Simulation summary

[PBE+D4] Ga2Al2P3As [Pmm2]: calculated bandgap = 1.39 eV
[HSE06@PBE] yttrium orthotantalate [P2_1]: calculated bandgap = 5.02 eV; vs expt.: YTaO4 (phase not stated): optical gap = 5.0 eV (luminescence excitation spectrum)
[HSE03] HfZrTi2O8 [Imm2], (100) face, 10.1 Å thick film: calculated bandgap = 3.00 eV
[HSE06] InAl2P3 [Imm2], (010) face, 5.9 Å thick film: calculated bandgap = 0.98 eV
[HSEsol] MoSeTe [P6_3mc], sheet, 2-layer slab: calculated bandgap = 1.14 eV
[HSE06@PBE] Ge3SnSi2N8 [P1]: calculated bandgap = 3.17 eV
[PBE] cobalt disilicide [P-3m1], (11-20) face, 7.0 Å thick film: calculated bandgap = 0.00 eV
[PBE] CdZnSnO4 [Pmc2_1]: calculated bandgap = 0.59 eV
[HSE06] MnZnS2 [P3m1], (11-20) face, 7.7 Å thick film (remark: not the ground state; doubtful: the run may have ended in a false, metastable or unconverged electronic or spin state): calculated bandgap = 2.95 eV
[HSE06] CsKBr2 [R-3m], (11-20) face, 7.5 Å thick film: calculated bandgap = 4.53 eV
[PBEsol] SrSnP [P4/nmm], (100) face, 6.5 Å thick film: calculated bandgap = 0.00 eV; vs expt.: bulk SrSnP (P4/nmm): band gap = 0 eV (a metal, no gap)
[PBEsol] Rb2SnO2 [P2_12_12_1]: calculated bandgap = 2.17 eV